Computed values

formula	symmetry	case	functional	remark	calculated band gap E_g [eV]	lab value
molybdenum diphosphide (MoP2)	C2/m	uniaxial [001] strain of -1.2%	PBEsol	-	0.00	unstrained MoP2 (orthorhombic Cmc21): band gap 0 eV (metallic, no gap)
Pb3Zn3S2Te4	P4mm	-	vdW-DF2	-	0.00	-
ScMn2Zn4	I4/mmm	-	PBEsol+DMFT	not the ground state	0.00	-
C9H8BrNO2	P-1	pressure: 2 GPa	MS0	-	2.00	-
Ru2PdNiSiGe3	P1	P1 site ordering, fraction of unlike pairs = 17%	HSE06	-	0.00	-
ZnHg3Te4	P-43m	-	HSE06	-	0.42	-
TaWRh4Ni2	P1	-	HSE06	-	0.00	-
36H-SiC	P3m1	+4.5% shear strain between [0001] and [11-20]	r2SCAN	-	1.90	unstrained SiC (8-layer polytype, P63mc): band gap 2.8 eV (optical)
SiF4	C2/c	-	HSE06+D3	-	10.26	-
Ba2SrAlO	P4/mmm	-	HSE06	-	0.00	-
PbTiGeO5	C2/c	on the lattice of CaTiGeO5	HSE06	-	2.96	-
Zn2OS	Pmmn	-	HSE06	-	2.30	ZnO0.5S0.5 (alloy): band gap 2.6 eV (film)
Mn2Fe5Pt	P4mm	-	LDA	-	0.00	-
La2Pd4Pt2Al	C2/m	uniaxial [001] strain of +2.4%	PBEsol	-	0.00	-
C2H6I5SeTa	Cmc21	-	HSE06+D3(BJ)	-	1.98	-
NbCo4Pt	F-43m	(001) biaxial strain, ε = +3%	LDA	-	0.00	-
LuYTl6	P4/mmm	sheared by +4.5% between the [100] and [001] axes	optB88-vdW	-	0.00	-
La2Pt5Si2	P4/mmm	in the Y2Pt5Si2 lattice	WC	-	0.00	-
Ti3Ag3Au	Cmmm	-	PBEsol	-	0.00	-
delta-gallium(II) selenide	P63mc	-	PBEsol+D3	-	0.87	GaSe (P63mc): band gap 3.5 eV (film, 1 layer, 77 K, scanning tunnelling spectroscopy)
C6H14P4O4Te2	P-1	(001) biaxial strain, ε = +1.2%	HSE06+D3(BJ)	-	1.17	-
Mg2SiO4	P-3m1	-	TPSSh	-	6.01	Mg2SiO4 (forsterite, Pnma): band gap 8.8 eV (298 K, approximate value)
BaSrRu2O6	Imm2	uniaxial [001] strain of +1.5%	HSE06	-	0.00	-
Cs2AuBi	Cmcm	-	M11-L	-	0.93	-